Calculated properties

Al2O3 in Pna21, +1% biaxial strain in the (001) plane by r²SCAN+D3(BJ)-ATM => atomic volume 9.0 Å³ per atom; vs observed: unstrained Al2O3 (Pna21): volume = 8.97 Å³/atom (diffraction)
B2 RuGa in Pm-3m by revPBE => atomic volume 14.1 Å³ per atom; vs observed: volume = 13.64 Å³/atom (diffraction)
cubic ZnSe, +1% uniaxial strain along [111] by Stillinger-Weber (force field) => atomic volume 22.9 Å³ per atom; vs observed: unstrained ZnSe (F-43m): volume = 22.55 Å³/atom (diffraction)
Re<sub>2</sub>K<sub>3</sub>OBr<sub>10</sub> in I4/mmm, #139 by MACE-MPA-0 (machine-learned potential) => atomic volume 33.4 Å³ per atom
GaS in P-6m2, #187, +1.5% biaxial strain in the (0001) plane by r²SCAN+D3(BJ) => atomic volume 22.1 Å³ per atom; vs observed: unstrained GaS (P63/mmc): volume = 21.57 Å³/atom (diffraction)
SnPdAgAu in P3m1, #156 by GGA-PBEsol => atomic volume 20.3 Å³ per atom
Cr<sub>3</sub>Se<sub>4</sub> in C2/m, #12, spins alternating (010) planes by revTPSS => atomic volume 18.6 Å³ per atom
Zr<sub>3</sub>HfSi<sub>4</sub> in Pm, #6 by LDA => atomic volume 16.9 Å³ per atom
CuS in P4<sub>2</sub>/mmc, #131, +1.5% uniaxial strain along [110] by GGA-PBEsol => atomic volume 17.6 Å³ per atom; vs observed: unstrained CuS (P63/mmc): volume = 17.01 Å³/atom (diffraction)
GaBNAs in P3m1, #156 by rev-vdW-DF2 => atomic volume 14.2 Å³ per atom
VTaS<sub>5</sub> in I4mm, #107 by GGA-PBEsol => atomic volume 30.9 Å³ per atom
YGdO<sub>2</sub> in R3m, #160, +1% biaxial strain in the (0001) plane by GGA-PBE => atomic volume 19.3 Å³ per atom